compound	symmetry	case	theory	remark	result	expt.
Li4RuCoO6	C2, #5	-	DFT (r2SCAN)	-	largest spin moment on one atom 2.000 μB	-
carobbiite (KF)	-	-	DFT (PBE)	-	volume 19.9 Å³ per atom	volume 19.11 Å³/atom (diffraction)
Sr2ZrTaO6	P4/mmm, #123	-	SevenNet-0 (machine-learned potential)	-	lowest optical phonon at the zone centre (negative if imaginary) -27.40 cm⁻¹	-
AlVO4	Cmmm, #65	-	DFT (PBE)	without LO-TO splitting	highest zone-center phonon 790 cm⁻¹	-
BaSrFeF6	Aea2	-	PBE+U	-	formation energy -3.65 eV per atom	-
beta-Si3N4	-	-	DFT (PBEsol)	-	calculated band gap 4.01 eV	Si3N4 (amorphous): band gap 5.0 eV (approximate value)
TiAl3O6	R3	+1.5% biaxial strain in the (0001) plane	DFT (PBEsol)	-	magnetic moment 0.10 μB per atom	-
ordered In0.5Al0.5GaSe3	Cm, #8	-	DFT (PBEsol)	-	density 5.382 g/cm³; mean distance to the nearest neighbour 2.463 Å; lattice constant a 16.51 Å; lattice constant b 3.865 Å; lattice constant c 7.462 Å; β of the conventional cell 101.9 °	-
zincblende HgSe	-	+3% equibiaxial strain in (001)	Stillinger-Weber (force field)	-	lowest optical phonon at the zone centre (negative if imaginary) 209.6 cm⁻¹	-
c-BAs	-	-0.5% equibiaxial strain in (001)	SCAN	-	calculated smallest direct gap 3.549 eV	unstrained BAs (zinc blende, F-43m): smallest direct gap 4.12 eV (300 K, spectroscopic ellipsometry)
VSnS2Se2	P3m1	-1.6% biaxial strain in the (0001) plane	rev-vdW-DF2	-	calculated band gap 0.00 eV	-
Cd5HgS5Se	P3m1, #156	at 0.5 GPa	DFT (r2SCAN)	-	electron effective mass 0.12 electron masses	-
Cu2CdSnTe4	I-42m, #121	+2.4% equibiaxial strain in (001)	PET-OMAD-S (machine-learned potential)	-	volume 30.0 Å³ per atom	-
CaSn	Cmcm, #63	uniaxial [001] strain of -2%	DFT (PBE)	-	longest distance from Ca to its first shell of neighbours 3.805 Å; mean transverse strain 0.515 %	-
ordered Cd0.5Zn0.5O	P3m1, #156	in the unit cell of MgZnO2	DFT (r2SCAN)	-	calculated band gap 0.42 eV	-
Sr2HfSnO6	I4/m	-	revTPSS	doubtful: it includes the strain energy of another functional's geometry	formation energy -2.91 eV per atom	-
Ga4Al4N7P	Cm	-	MACE-MPA-0+D3(BJ) (machine-learned potential)	-	shear modulus (Hill average) 80.64 GPa; Young's modulus (Hill average) 204.2 GPa; Poisson's ratio (Hill average) 0.266; Vickers hardness (empirical estimate) 12.18 GPa; longitudinal speed of sound in a polycrystal 7.515 km/s; transverse speed of sound in a polycrystal 4.243 km/s	-
TaSiC2	P3m1	-1% biaxial strain in the (0001) plane	DFT (PBEsol)	-	lattice constant a 3.169 Å; lattice constant c 11.01 Å; density 8.085 g/cm³; mean distance to the nearest neighbour 1.957 Å; shortest distance from C to its first shell of neighbours 1.911 Å; longest distance from C to its first shell of neighbours 2.160 Å	-
InScO2	P63/mmc, #194	-	MACE-MPA-0 (machine-learned potential)	-	volume 14.8 Å³ per atom	-
ordered Ba0.5Sr0.5HfO3	P4/mmm, #123	uniaxial [001] strain of +0.5%	DFT (r2SCAN)	-	electron effective mass 0.48 electron masses	-
ordered Hf0.5Ti0.5PtS4	C2/m, #12	-	DFT (r2SCAN)	-	electron effective mass 0.44 electron masses	-
Sb	Pm-3m, #221	at 3 GPa	DFT (PBE)	-	lattice constant a 3.051 Å; density 7.117 g/cm³; mean distance to the nearest neighbour 3.051 Å; shortest distance from Sb to its first shell of neighbours 3.051 Å; longest distance from Sb to its first shell of neighbours 3.051 Å; change in volume -4.900 %	Sb (Pm-3m) at ambient pressure: a = 3.16 Å (diffraction); Sb (grey, R-3m) at ambient pressure: density 6.68 g/cm³ (293 K)
BaPbNb2O6	P4/mmm, #123	P4/mmm chemical order, 67% hetero-pairs	DFT-LDA	doubtful: it includes the strain energy of another functional's geometry	energy relative to the Fm-3m order 4.024 meV/atom	-
Cd3Be3S5Se	P3m1	+2% uniaxial strain along [0001]	DFT-LDA	-	hole mass (harmonic mean over directions) 0.500 m_e	-
TaNiH	Cm	on the lattice of TaVH	DFT (PBEsol)	-	density of states within about 0.2 eV of the Fermi level 0.665 states/eV per atom; mean Fermi velocity 3.329 10⁵ m/s	-
half-Heusler TiPtGe	F-43m	-	DFT (PBE)	-	formation energy -0.87 eV per atom	-
TiTaSi2	Pmm2	-	DFT (PBE)	-	density of states within about 0.2 eV of the Fermi level 0.547 states/eV per atom; mean Fermi velocity 4.984 10⁵ m/s	-
YIn2AlO6	R3, #146	-	DFT-LDA	doubtful	hole mass (harmonic mean over directions) 3.617 m_e	-
half-Heusler VNiAs	-	-	SevenNet-l3i5 (machine-learned potential)	-	volume 15.0 Å³ per atom	-
ordered Sn0.1Si0.4Ge0.5	Imm2, #44	+1.5% shear deformation between [001] and [100]	GFN1-xTB (tight binding)	-	energy relative to the unstrained cell 0.719 meV/atom; shear stress 0.642 GPa	-
WTiO4	Cmmm, #65	-	DFT (PBE)	-	volume 11.0 Å³ per atom	-
ordered Ge0.2Si0.8C	R3m, #160	-	PET-OMat-S (machine-learned potential)	-	formation energy -0.12 eV per atom	-